{"compound": "PbBrI", "space_group": "R-3m", "system": "under 1 GPa pressure", "method": "r²SCAN+D3(BJ)", "calculated band gap [eV]": 2.36}
{"compound": "ordered In0.5Ga0.5Se", "space_group": "P3m1", "system": "under 1.5 GPa pressure", "method": "DD-PBE0", "calculated band gap [eV]": 1.20}
{"compound": "GaAlTeS", "space_group": "P3m1", "method": "rVV10", "calculated band gap [eV]": 0.65}
{"compound": "rock-salt HfN", "system": "(111)-plane biaxial strain: +2%, cell clamped out of plane", "method": "r²SCAN+D3(BJ)-ATM+SOC", "calculated band gap [eV]": 0.00, "observed": "unstrained HfN (Fm-3m): band gap 0 eV (a metal, no gap)"}